GdZrO4 (No. 2); DFT-r2SCAN (remark: the magnetic order is undecided); largest atomic moment 6.87 μB; magnetisation 0.19 T; lead of parallel spins over the best other order -5 meV per magnetic atom
NiFe2O4 (nickel ferrite) (No. 12); DFT-HSE06; volume 10.3 Å³ per atom
Sn35Si32Bi10 (No. 143), non-spin-polarized; DFT-r2SCAN; energy of formation 0.06 eV per atom
Tl5PbSi3 (No. 160); DFT-r2SCAN; energy of formation 0.32 eV per atom
Zr3MnC (No. 129); DFT-r2SCAN; largest atomic moment 3.02 μB; magnetisation 0.00 T; size of the spin polarisation at Fermi level 0.00 %; lead of parallel spins over the best other order -250 meV per magnetic atom
cubic scandium oxide (No. 206); r²SCAN+U; volume 11.9 Å³ per atom [lab value: volume 11.96 Å³/atom (diffraction)]
GdV (C2/c); DFT-r2SCAN (remark: the magnetic order is undecided); net moment 3.18 μB per atom
berlinite (AlPO4) (P3121); DD-r²SCANH; calculated band gap 10.55 eV [lab value: AlPO4 (phase not stated): optical gap 8.1 eV]
Se2Br (No. 12); r²SCAN+rVV10; net moment 0.00 μB per atom
Al2MoO6 (No. 14); r²SCAN+rVV10; volume 10.8 Å³ per atom
SrCuIn5 (No. 123); DFT-r2SCAN; energy of formation -0.24 eV per atom
Sc2S3 (scandium(III) sulfide) (No. 70); DFT-HSE06; calculated least direct gap 1.95 eV [lab value: band gap 2.8 eV]